DFT results

Calculations on SiO2 [P6222] (-1.5% uniaxial strain along [1-100]) with PBEsol yield an E_strain of 1.283 meV/atom and a uniaxial normal stress (compression negative) of -1.795 GPa.
With PET-OMat-S (machine-learned potential), we obtain for Al₇P₄As₃ [No. 160] a cell volume per atom of 22.0 Å3/atom.
With PBEsol, we obtain for NaBiO3 [R3c] an electron effective mass of 0.66 m_0.
With SevenNet-0 (machine-learned potential), we obtain for InGa₃O₆ [No. 146] a cell volume per atom of 10.8 Å3/atom.
In the lab, CsCl (Pm-3m) shows a band gap of 8.1 eV. Calculations on rock-salt CsCl with PBE0@PBE yield a calculated energy gap of 7.04 eV.
With LDA, we obtain for Ti₄CN₃ [No. 65] (ε_biax = -1% in the (001) plane) a D(E) averaged from about 0.2 eV below to about 0.2 eV above EF of 0.341 states/eV per atom, an E_strain of 3.895 meV/atom and an avg. in-plane stress (+ = tension) of -6.878 GPa.
Calculations on rhombohedral Sb [No. 166] with LDA (remark: doubtful) yield a D(E) averaged from about 0.4 eV below to about 0.4 eV above EF of 0.180 states/eV per atom.
In experiments on HfZn2 (Fd-3m), the volume is 16.34 Å³/atom (diffraction). Calculations on C15 HfZn₂ with PBEsol yield a cell volume per atom of 15.8 Å3/atom.
Calculations on Pd₆TlBBi [No. 174] with r²SCAN yield a calculated energy gap of 0.00 eV.
With PBEsol, we obtain for TiNbSi₄ [No. 139] a D(E) averaged from about 0.2 eV below to about 0.2 eV above EF of 0.642 states/eV per atom.
With PET-OMAD-S (machine-learned potential), we obtain for In₂Te₅ [No. 87] a bulk modulus K of 23 GPa.
Experimentally, ZnCl2 (phase not stated) has a formation enthalpy of -415.05 kJ/mol (298.15 K). With LDA, we obtain for ZnCl₂ [No. 58] a ΔEf of -1.26 eV per atom.